rhombohedral Lu$_{2}$Al$_{2}$GaN$_{5}$ in R$\bar{3}$m, -1.2% uniaxial strain along [1-100] by r2SCAN meta-GGA => lattice constant c 37.63 Å, density 8.616 g/cm³, mean distance to the nearest neighbour 2.128 Å, shortest distance from N to its first shell of neighbours 2.082 Å, longest distance from N to its first shell of neighbours 2.294 Å, mean transverse strain 0.364 %
trigonal Ta$_{2}$VSiC$_{4}$ in P3m1, on the lattice of Ta2NbSiC4 by HSE06 hybrid DFT => density of states within about 0.2 eV of the Fermi level 0.410 states/eV per atom
monoclinic KSnClI$_{2}$ in P2$_{1}$/m by rVV10 (remark: without LO-TO splitting) => highest zone-center phonon 254 cm⁻¹
monoclinic La$_{4}$CSeS$_{2}$ in P2/m, on the lattice of Y4CSeS2 by DFT (PBEsol) => calculated band gap 0.0 eV
orthorhombic Ti$_{2}$W$_{2}$CN$_{3}$ in Pmm2 by DFT (PBEsol) (remark: doubtful: the average over energy may be far from the value at the Fermi level itself, and can even change the other way) => density of states within about 0.2 eV of the Fermi level 0.321 states/eV per atom
monoclinic Na$_{2}$WO$_{2}$F$_{4}$ in C2/m by vdW-DF2 => volume 16 Å³ per atom; vs lab value: Na2WO2F4 (Pbcn): volume 13.99 Å³/atom (diffraction)
CdHg2ZnS4 in Cm by rMS-RPBEl (remark: doubtful: it includes the strain energy of another functional's geometry) => formation energy -0.3 eV per atom
monoclinic LiCuGa$_{2}$Se$_{2}$S$_{2}$ in C2 by HSE06 hybrid DFT (remark: doubtful: two programs disagree under PBEsol) => shortest distance from Ga to its first shell of neighbours 2.303 Å
cubic K$_{2}$YO$_{6}$I in Fm$\bar{3}$m, +1% biaxial strain in the (001) plane by rVV10 => energy relative to the unstrained cell 2.471 meV/atom, mean in-plane stress, positive in tension 2.679 GPa
Fe2NiRu5 in I4/mmm by PET-OMat-S (machine-learned potential) => bulk modulus 187 GPa
monoclinic ordered Mg$_{0.2}$Cd$_{0.8}$Te$_{0.6}$S$_{0.4}$ in Cm by BEEF-vdW => energy of mixing from MgCd4Te5 and MgCd4S5 in the Imm2 structure 35.61 meV/atom
cubic LiTiPtGa in F$\bar{4}$3m by HSE06 hybrid DFT => calculated smallest direct gap 2.211 eV, hole mass (harmonic mean over directions) 0.890 m_e
tetragonal ordered Ba$_{0.25}$Sr$_{0.75}$Te in P4/mmm by HSE06 hybrid DFT => calculated band gap 2.4 eV
monoclinic AgCu$_{2}$Al$_{2}$ in Cm by HSE06 hybrid DFT => calculated band gap 0.0 eV
monoclinic Ag$_{3}$Tl$_{3}$TeSe$_{5}$ in Cm by r2SCAN meta-GGA => volume 24 Å³ per atom
orthorhombic BeZnS$_{2}$ in Pmn2$_{1}$ by DFT (PBEsol) => electron effective mass 0.39 electron masses